According to r2SCAN+rVV10, ZrTiS4 (P4/nbm) (started as P4/nbm) has a volume of 19.6 Å³/atom.
At the PET-OMat-S (machine-learned potential) level, Al6N3AsP2 (P31m) shows a volume of 15.6 Å³/atom.
According to revPBE+D3(BJ), PbGeAs2 (R3m) has a volume of 29.1 Å³/atom.
According to DFT (PBEsol), ZrPdGe2 (Pmc21) has a volume of 17.3 Å³/atom.
According to PET-OMat-S (machine-learned potential), PtCuOSe (R3m) has a volume of 14.7 Å³/atom.
At the PET-OMat-S (machine-learned potential) level, GeSi2 (I-4m2) shows a volume of 21.4 Å³/atom.
At the WC level, CoAg2Cu5 (P3m1) (-1.5% uniaxial strain along [1-100]) shows a volume of 12.8 Å³/atom.
According to DFT (PBEsol), VW3Ge2Si6 (Cm) (-1% (100) biaxial strain) has a volume of 13.4 Å³/atom.
At the r2SCAN+rVV10 level, marcasite-type ruthenium diantimonide shows a volume of 21.3 Å³/atom. Experiment gives RuSb2 (Pnnm) a volume of 21.05 Å³/atom (diffraction).
According to PET-OMat-S (machine-learned potential), Sr2GaSbO6 (Fm-3m) has a volume of 12.7 Å³/atom.
At the PBE+U level, LuNi2F8 (I-42m) shows a volume of 11.7 Å³/atom.
At the DFT (PBE) level, MgCdSn2O6 (R3) (+0.75% (11-20) biaxial strain) shows a volume of 12.7 Å³/atom.
At the PET-OMat-S (machine-learned potential) level, ScVC2 (R-3m) shows a volume of 10.6 Å³/atom.
According to DFT (PBEsol), GaB2N2As (P3m1) (at 7.5 GPa) has a volume of 10.0 Å³/atom.
According to DFT (PBEsol), PdSeS (P21/c) (remark: doubtful) has a volume of 20.1 Å³/atom.
According to DFT (PBEsol), MgCd5S6 (P31m) has a volume of 24.4 Å³/atom.
According to PET-OMAD-S (machine-learned potential), rock-salt tin antimonide (Fm-3m) has a volume of 28.1 Å³/atom. Experimentally, SnSb (Fm-3m) has a volume of 28.79 Å³/atom (diffraction).
At the DFT (LDA) level, Mo3InSe3 (P6_3/m) (uniaxial strain ∥ [11-20]: +3%) shows a volume of 20.9 Å³/atom.
According to r2SCAN+rVV10, HfBr4 (hafnium(IV) bromide) (P-43m) has a volume of 36.2 Å³/atom.
According to rev-vdW-DF2, NbMoSe2Te2 (P3m1) has a volume of 23.7 Å³/atom.
At the DFT (PBEsol) level, ordered Hf0.75Zr0.25O2 (P-42m) shows a volume of 10.9 Å³/atom.
According to MACE-MPA-0 (machine-learned potential), SrMgHfTiO6 (Pmmm) has a volume of 12.8 Å³/atom.
According to DFT (PBE), Sr2MgIrO6 (Fm-3m) (remark: not the ground state) has a volume of 12.6 Å³/atom.
At the DFT (PBE) level, ordered AlAs0.5Sb0.5 (P-4m2) shows a volume of 21.1 Å³/atom.
According to GFN1-xTB (tight binding), GaAs (R-3m) has a volume of 25.5 Å³/atom. Experiment gives GaAs (F-43m) a volume of 22.59 Å³/atom (diffraction).
According to PET-OMAD-S+D3(BJ) (machine-learned potential), Zr3HfO8 (P4/mmm) (at 4.5 GPa) has a volume of 10.4 Å³/atom.
At the DFT (PBEsol) level, ordered Cd0.5Zn0.5Se (P-4m2) shows a volume of 25.1 Å³/atom.
According to DFT (PBE), ZrTaGe2 (Pmm2) (at p = 2.5 GPa) has a volume of 18.1 Å³/atom.
At the DFT (PBE) level, wurtzite AlP (P63mc) shows a volume of 20.9 Å³/atom.
At the SevenNet-0 (machine-learned potential) level, MnP-type PdGe (Pnma) (-1% uniaxial strain along [100]) shows a volume of 16.6 Å³/atom. As measured, unstrained PdGe (Pnma) has a volume of 15.75 Å³/atom (diffraction).
At the MACE-MPA-0+D3(BJ) (machine-learned potential) level, LuGa3O6 (Cm) shows a volume of 11.8 Å³/atom.
At the DFT (PBE) level, 2H-SiC (P63mc) shows a volume of 10.6 Å³/atom. Experimentally, it has a volume of 10.34 Å³/atom (diffraction).